First-principles data

- trigonal IrLaSbO6 (space group P312): r²SCAN ΔEf -1.97 eV per atom
- rhombohedral Rb2HfCl6 (rubidium hexachlorohafnate) (space group R-3), (10-11) surface plane, 11.6 Å film: HSE06 ionization potential (IP) 7.85 eV
- chalcopyrite cadmium silicon diarsenide (space group I-42d): vdW-DF-cx directionally averaged hole effective mass (harmonic mean) 0.104 m0
- cubic Ba2As (1 1 0) surface (space group Fm-3m), 8.2 Å film: r2SCAN+SOC electronic density of states near the Fermi level (within about 0.2 eV) 0.921 states/eV per atom
- Mg4Hg6Te3S5Se2 (space group C2): PET-OMAD-S+D3(BJ) (machine-learned potential) ΔEf -0.55 eV per atom
- stannite Cu2ZnGeSe4 (space group I-42m): PET-MAD-S 1.6 (machine-learned potential) cell volume per atom 21.8 Å3/atom; vs measured: volume = 21.73 Å³/atom (diffraction)
- hexagonal Ga2Cu3Sc (space group P63/mmc): MACE-MPA-0 (machine-learned potential) cell volume per atom 14.8 Å3/atom
- monoclinic Zn2SiF8 (1 0 0) surface (space group C2/m), 8.7 Å film: vdW-DF-cx electron affinity χ 4.39 eV
- fergusonite lutetium orthoniobate (1 1 0) surface, 9.3 Å film: PBEsol ionization potential (IP) 5.56 eV
- Sn4Ge4SSe7 (space group Pm), neutral Sn vacancy (site 1 of 3), 32-atom cell: HSE06 calculated widest band gap in the vicinity of the Fermi level 0.888 eV, calculated electronic gap between occupied and empty levels 0.000 eV
- Mn2MgO8, sheet: r²SCAN electron affinity χ 6.63 eV
- tetragonal Zn4Pd5Ta (1 1 0) surface (space group P4/mmm), 4.0 Å film: r²SCAN average nearest-neighbor distance ⟨dNN⟩ 2.635 Å, film thickness t from the outermost nuclear positions 2.109 Å, smallest interatomic separation 2.617 Å